DFT results

Formula  Symmetry  System  Functional  Remark  Calculated VBM–CBM gap [eV]  observed
tetragonal ordered Mg0.5Hg0.5Te  #115  -  hybrid DFT (HSE06)  -  1.38  -
WSSe  P-6m2  +2.4% shear strain between [1-100] and [0001]  DD-r2SCANH  -  1.41  WSSe (P3m1): optical gap 1.9 eV (film, 1 layer, 0 K, photoluminescence)
KGeSb  R3m  -  r2SCAN50  -  2.61  -
cubic CuBaF3  #221  -  hybrid DFT (HSE06)  -  1.70  -
ScAl4Sb4P  I-4  -  evGW0@r2SCAN  -  1.83  -
trigonal SrAl2Si2O8  #147  at the lattice parameters of BaAl2Si2O8  r2SCAN0  -  7.55  -
monoclinic ordered In0.5Ga0.25Al0.25Se  #5  -  evGW0@r2SCAN  -  2.15  -
orthorhombic Te2Se  #58  -  HSE06+D3(BJ)  -  0.69  -
orthorhombic Ag2CdSnSe2Te2  #42  -  HISS  -  0.66  -
Ge5SSe3Te  R3m  -  HSEsol  -  0.47  -
monoclinic Sr9P5N  #8  -  PBE0  -  2.48  -
orthorhombic ScTiIr2  #65  -  DFT (PBEsol)  -  0.00  -
B20 NiSi  -  ε_biax = -3% in the (001) plane  hybrid DFT (HSE06)  -  0.00  unstrained NiSi (Pnma): band gap 0 eV (metallic, no gap)
trigonal CaMg2As2  #164  -  TASK  -  2.35  -
zinc-blende CdSe  -  -  GLLB-SC  -  1.38  band gap 1.7 eV (sphalerite, 300 K, direct)
VZnSe2  P-4m2  -  HSE06+D3(BJ)  -  0.00  -
monoclinic LuCuSe2  #12  -  SCAN0  -  2.89  -
rhombohedral GeSb2Se4  #166  under uniaxial strain of -2.25% in the [0001] direction, other dimensions fixed  r2SCAN+rVV10  doubtful: the gap is so narrow that the bands may be crossed or inverted  0.12  -
tetragonal MnZn3Te4  #111  -  hybrid DFT (HSE06)  -  2.23  -
cubic GdRu2  #227  -  DFT (PBEsol)  not the ground state  0.00  -
hexagonal K2NaBi  #194  ε_biax = -2% in the (0001) plane  hybrid DFT (HSE06)  -  0.40  -
CsTl2NbTe4  I-42m  -  evGW0@PBEsol  -  2.67  -
trigonal ordered In0.5Al0.5Sb  #156  -  DFT (r2SCAN)  -  0.84  -
tetragonal ordered AlAs0.8Sb0.2  #82  +1.6% [001] uniaxial strain  hybrid DFT (HSE06)  -  1.93  -